Calculated properties

Q: What does PBE+U give for Bi4Ga7MnO18 in P2?
A: The V/N is 13.7 Å³/atom.

Task: estimate the GGA-PBEsol result for Se5TaV in I4mm (pressurized to 2 GPa).
Answer: V/N 34.6 Å³/atom

Experimentally, RhTe2 (Pa-3) has a volume of 22.27 Å³/atom (diffraction).
Q: What does vdW-DF2 give for 1T-rhodium ditelluride in P-3m1 (remark: doubtful: it relaxed to a cell whose proportions differ from the given one's by over 8%)?
A: The V/N is 29.3 Å³/atom.

Task: estimate the GGA-PBEsol result for titanium nitride fluoride in F-43m.
Answer: V/N 9.6 Å³/atom

Measurements on Co2Si (Pnma) at ambient pressure find a volume of 10.89 Å³/atom (diffraction).
Q: What does GGA-PBEsol give for dicobalt silicide in P63/mmc (pressurized to 8 GPa)?
A: The V/N is 10.0 Å³/atom.

Q: What does GGA-PBEsol give for Sn3C2Ge in P63mc (-0.75% biaxial strain in the (0001) plane)?
A: The V/N is 19.3 Å³/atom.

Measurements on Pd (Fm-3m) find a volume of 14.75 Å³/atom (diffraction).
Task: estimate the PW91 result for Pd in Fm-3m.
Answer: V/N 15.4 Å³/atom

Q: What does SevenNet-l3i5 (machine-learned potential) give for Al2GaInOS5 in P1 ((001) plane strained biaxially by +1.5%)?
A: The V/N is 20.0 Å³/atom.

In experiments on ZnS (8-layer polytype, P63mc), the volume is 19.71 Å³/atom (diffraction).
Q: What does Stillinger-Weber (force field) give for 18R-zinc sulfide?
A: The V/N is 19.7 Å³/atom.

Q: What does MACE-MPA-0 (machine-learned potential) give for BaHfTi2O7 in Imma (at 4 GPa)?
A: The V/N is 12.4 Å³/atom.

Q: What does GGA-PBEsol give for lutetium oxyselenide in P-3m1?
A: The V/N is 15.9 Å³/atom.

Task: estimate the r²SCAN result for GaIn5N6 in P31m.
Answer: V/N 14.8 Å³/atom